Q: What does PET-MAD-S 1.6 (machine-learned potential) give for NaInTiF$_6$ (P312, no. 149) (remark: without LO-TO splitting)?
A: The highest optical phonon frequency at Γ is 568 1/cm.

Q: What does DFT (r2SCAN) give for ScNiRhSi$_2$ (I$\bar{4}$m2, no. 119) (remark: without LO-TO splitting)?
A: The highest optical phonon frequency at Γ is 503 1/cm.

Task: estimate the DFT (PBEsol) result for Mg2CdZnS4 (Cm) (remark: without LO-TO splitting).
Answer: highest optical phonon frequency at Γ 358 1/cm

Q: What does DFT (PBEsol) give for CuAlGe$_2$O$_6$ (R3, no. 146) (at p = 8 GPa) (remark: without LO-TO splitting)?
A: The highest optical phonon frequency at Γ is 724 1/cm.

Task: estimate the DFT (PBEsol) result for TiVGe (I4/mmm, no. 139) (remark: without LO-TO splitting).
Answer: highest optical phonon frequency at Γ 326 1/cm

Task: estimate the PET-OMAD-S (machine-learned potential) result for SrRu2O6 (P-31m) (remark: without LO-TO splitting).
Answer: highest optical phonon frequency at Γ 720 1/cm
Experimentally, SrRu2O6 (P-31m) has a highest zone-centre phonon of 632.5 cm⁻¹ (layered hexagonal, Ru honeycomb, powder, 300 K, polarized Raman).

Q: What does DFT (PBEsol) give for rubidium aluminate (I$\bar{4}$2d, no. 122) (remark: without LO-TO splitting)?
A: The highest optical phonon frequency at Γ is 865 1/cm.

Task: estimate the hybrid DFT (HSE06) result for MgLaPd$_2$Si (I$\bar{4}$m2, no. 119) (remark: without LO-TO splitting).
Answer: highest optical phonon frequency at Γ 300 1/cm

Q: What does PET-MAD-S 1.6 (machine-learned potential) give for Na$_2$LiOCl (P4/mmm, no. 123) (remark: without LO-TO splitting)?
A: The highest optical phonon frequency at Γ is 701 1/cm.

Q: What does DFT (PBEsol) give for Mg$_3$Y$_3$AgSi$_2$ (P$\bar{6}$2m, no. 189) (remark: without LO-TO splitting)?
A: The highest optical phonon frequency at Γ is 298 1/cm.

Task: estimate the PET-OMat-S (machine-learned potential) result for AlBP$_2$ (R3m, no. 160) (ε = +2% along [0001], all other strain components zero) (remark: without LO-TO splitting).
Answer: highest optical phonon frequency at Γ 674 1/cm

Q: What does DFT (PBEsol) give for yttrium(III) sulfide (R$\bar{3}$, no. 148) (remark: without LO-TO splitting)?
A: The highest optical phonon frequency at Γ is 333 1/cm.

Task: estimate the DFT (r2SCAN) result for Pd3Au (I4/mmm) (-2.25% biaxial strain in the (100) plane) (remark: without LO-TO splitting).
Answer: highest optical phonon frequency at Γ 210 1/cm

Task: estimate the MACE-MPA-0 (machine-learned potential) result for SnGe$_2$O$_6$ (Ima2, no. 46) (constrained to the SnSi$_2$O$_6$ lattice) (remark: without LO-TO splitting).
Answer: highest optical phonon frequency at Γ 939 1/cm

Task: estimate the PET-OMAD-S (machine-learned potential) result for BaAg2Se2 (I4/mmm) (remark: without LO-TO splitting).
Answer: highest optical phonon frequency at Γ 161 1/cm

Q: What does DFT (r2SCAN) give for KTaAs$_2$ (I$\bar{4}$2d, no. 122) (remark: without LO-TO splitting)?
A: The highest optical phonon frequency at Γ is 300 1/cm.

Task: estimate the DFT (PBEsol) result for GaAl$_2$As$_3$ (C222, no. 21) (remark: without LO-TO splitting).
Answer: highest optical phonon frequency at Γ 377 1/cm

Q: What does DFT (r2SCAN) give for Cd$_3$ZnS$_2$Se$_2$ (P3m1, no. 156) (remark: without LO-TO splitting)?
A: The highest optical phonon frequency at Γ is 298 1/cm.

Q: What does DFT (LDA) give for orthorhombic germanium monoselenide (ε = +1% along [010], all other strain components zero) (remark: without LO-TO splitting)?
A: The highest optical phonon frequency at Γ is 218 1/cm.
In the lab, unstrained GeSe (gamma, hexagonal layered, P63mc) shows a highest zone-centre phonon of 269 cm⁻¹ (Raman spectroscopy).

Task: estimate the hybrid DFT (HSE06) result for cadmium silicon phosphide (Pna2$_1$, no. 33) (remark: without LO-TO splitting).
Answer: highest optical phonon frequency at Γ 502 1/cm

Q: What does HSE06+D3 give for TiSe$_2$Br$_2$ (C2/m, no. 12) (constrained to the ZrSe$_2$Br$_2$ lattice) (remark: without LO-TO splitting)?
A: The highest optical phonon frequency at Γ is 353 1/cm.

Q: What does DFT (LDA) give for Ga3N2P (I-4m2) (remark: without LO-TO splitting)?
A: The highest optical phonon frequency at Γ is 599 1/cm.

Q: What does PET-OMAD-S (machine-learned potential) give for silver tetrathiophosphate (I$\bar{4}$2m, no. 121) (remark: without LO-TO splitting)?
A: The highest optical phonon frequency at Γ is 478 1/cm.

Task: estimate the r²SCAN+D3(BJ) result for LuBrI2 (P21/m) (+1.5% biaxial strain in the (010) plane, other dimensions held) (remark: without LO-TO splitting).
Answer: highest optical phonon frequency at Γ 164 1/cm